Within ωB97M(2)//PBE0-D3(BJ), the gas-phase reaction [Cd(OH)2]2 → 2 Cd(OH)2 (remark: not checked against measurements; a structure keeps a stray imaginary mode) is found to have a ΔH_diss at 298 K of 143.1 kJ mol⁻¹.

Within harmonic transition-state theory on RPBE//rev-vdW-DF2, the reaction RuO3(OH)* → RuO4* + H* on Ru(10-11) (remark: the barrier may be far too high, as the path may not begin at the reactant's lowest pose) is found to have a log10 kb (s⁻¹ per site, unit coverages) at 300 °C of -1.2.

AuBe5 (space group F-43m) was studied in DFT-r2SCAN, where its lattice parameter along the a axis equals 6.099 Å. Experiment gives it a = 6.097 Å (diffraction).

Within ωB97M-V//ωB97X-D3(BJ), gaseous Ti(SiCl3)Cl3 (name: trichloro(trichlorosilyl)titanium) is found to have a contribution of titanium 3d atomic orbitals to the molecular orbital that loses an electron on vertical ionization of 36 %, a contribution of chlorine 3p atomic orbitals to the molecular orbital that loses an electron on vertical ionization of 36 %, a contribution of silicon 3p atomic orbitals to the molecular orbital that loses an electron on vertical ionization of 13 %, a contribution of silicon 3s atomic orbitals to the molecular orbital that loses an electron on vertical ionization of 6 %, a contribution of titanium 4s atomic orbitals to the molecular orbital that loses an electron on vertical ionization of 5 % and a residual weight of the vertically ionized orbital after projecting out the occupied free-atom shells of 5 %.